Computed values

compound; symmetry; system; observed; theory; remark; result
SnSi2Ge3(100) surface; Pmn2_1, No. 31; slab thickness 8.1 Å, H-passivated; -; DFT (r2SCAN); -; "distance between the film's outermost nuclei other than H 6.419 Å; shortest distance between two atoms other than H 2.385 Å"
α-titanium(11-20) surface; -; t_film = 7.2 Å; -; DFT (PBE); doubtful; density of states within about 0.2 eV of the Fermi level 1.055 states/eV per atom
Ca2AsCl; P3m1, No. 156; substitutional sulfur on the chlorine site (SCl), 1 out of 9; -; DFT (PBE); doubtful: it includes the strain energy of another functional's geometry; substitution energy 1.51 eV
ordered Sn0.25Si0.25Ge0.5; P3m1, No. 156; substitutional antimony on the tin site (SbSn), biaxial ε∥ = +2% on (0001), doping level 1/9; -; AM05; doubtful; density of states within about 0.4 eV of the Fermi level 0.144 states/eV per atom
rhombohedral antimony; R-3m, No. 166; -; -; DFT (PBEsol); doubtful; density of states within about 0.4 eV of the Fermi level 0.161 states/eV per atom
In2Ca4N; I4_1/amd, No. 141; substitutional selenium on the nitrogen site (SeN), 1 out of 4; -; DFT (PBEsol); -; "lattice constant a 4.954 Å; lattice constant c 29.11 Å; mean distance from the doped site to its 6 nearest neighbours 2.744 Å; change in volume per atom 5.638 %"
Zn3Mg4O7; C2/m, No. 12; -; -; HSE03; -; calculated band gap 3.85 eV
MgSnN2; R3m; (11-20) surface, 6.8 Å film; -; PBE+D3(BJ); -; electron affinity 4.64 eV
PdPtSi; I-4m2, No. 119; neutral palladium vacancy (VPd), supercell size: 24 atoms, reference: pure elements; -; DFT (r2SCAN); -; defect formation energy 1.57 eV
Zn2Cd2S3Se; Pmm2, No. 25; neutral cadmium vacancy (VCd) (next to 2 S and 2 Se), cell size N_atoms = 32; -; DFT-LDA; -; "mean outward shift of the defect site's first shell of neighbours -0.260 Å; largest shift of a host atom 0.376 Å"
Ru5NbTaTi3; Pm, No. 6; -; -; DFT (r2SCAN); -; "density 10.23 g/cm³; mean distance to the nearest neighbour 2.672 Å; lattice constant a 6.942 Å; lattice constant b 3.103 Å; lattice constant c 6.954 Å; β of the conventional cell 90.16 °"
Sc3AlN4; Pmmm; neutral Al vacancy, under +0.75% of biaxial strain in the (100) plane ({110} on the underlying cubic axes), 32-atom cell, from the pure elements; -; DFT (PBEsol); -; defect formation energy 7.37 eV
BC8 germanium(110) surface; -; slab thickness 7.3 Å, H-passivated; -; DFT (PBE); -; electron affinity 3.83 eV
CsCl (cesium chloride); -; slab cut parallel to the (110) plane, ca. 14 Å thick, outermost chlorine exchanged for iodine; -; PBE0+D3(BJ)-ATM; -; ionization energy 6.00 eV
α-quartz silicon dioxide(0001) surface; -; t_film = 10.9 Å; bulk SiO2 (P42/mnm): optical gap 8.75 eV (single crystal, 290 K, optical absorption threshold); HSE06@PBE; -; calculated smallest direct gap 5.723 eV
ZnWO4 (zinc tungstate); P2/c, No. 13; (001) facet, t_film = 10.0 Å; -; DFT (PBEsol); doubtful: it includes the strain energy of another functional's geometry; surface energy 1.17 J/m2
Zr8S8Te3Se5; -; sheet; -; DFT (PBE); -; ionization energy 5.12 eV
YP; Fm-3m; -; -; PBE+SOC; -; density of states within about 0.2 eV of the Fermi level 0.107 states/eV per atom
Ta2ScLaO8; P1, No. 1; substitutional phosphorus on the oxygen site (PO) (site 3 of 8), 1 out of 16; -; DFT (PBEsol); -; substitution energy 6.06 eV
AgNaO2(100) surface; C2/m, No. 12; t_film = 5.6 Å; -; DFT (PBEsol); -; surface energy 0.25 J/m2
InCu3O2; R-3m; -; -; SevenNet-l3i5 (machine-learned potential); -; energy of formation -0.48 eV/atom
NbTi3C2; Imm2, No. 44; -; -; rSCAN; -; density of states within about 0.4 eV of the Fermi level 0.564 states/eV per atom
ordered Hf0.5Ti0.5Si2; Amm2, No. 38; substitutional aluminum on the silicon site (AlSi) (site 3 of 4), 5% Al-doped; -; DFT (PBE); -; density of states within about 0.4 eV of the Fermi level 0.272 states/eV per atom
rock-salt indium(III) nitride; Fm-3m, No. 225; substitutional phosphorus on the nitrogen site (PN), 1 out of 16; -; DFT (PBE); -; density of states within about 0.4 eV of the Fermi level 0.064 states/eV per atom
ordered Si0.5Sn0.5; P3m1, No. 156; -; -; DFT (PBE); -; "lattice constant a 4.256 Å; lattice constant c 10.64 Å; density 4.380 g/cm³; mean distance to the nearest neighbour 2.586 Å; shortest distance between two atoms other than H 2.539 Å"
SbAsI6; R3; sheet, 1 layer; -; r2SCAN+rVV10; -; electron affinity 3.96 eV
ordered NiGe0.5Si0.5; P2_1/m, No. 11; -; -; DFT (PBEsol); -; density of states within about 0.2 eV of the Fermi level 0.267 states/eV per atom
GeBi2Te4; R-3m, No. 166; -; band gap 0.19 eV (trigonal); hybrid DFT (HSE06); -; calculated band gap 0.85 eV
Janus SnSSe; -; 2D slab, 3-layer; -; PBE0@PBE; doubtful; ionization energy 7.26 eV
Cd3S2Se(11-20) surface; P3m1, No. 156; t_film = 8.5 Å; -; DFT (PBEsol); doubtful: it includes the strain energy of another functional's geometry; surface energy 0.45 J/m2
NbTa2C3(100) surface; C2/m, No. 12; t_film = 6.7 Å; -; DFT (r2SCAN); -; calculated band gap 0.00 eV
AlGaSr; -; slab cut parallel to the (11-20) plane, around 11 Å in thickness; -; AM05; -; work function 3.22 eV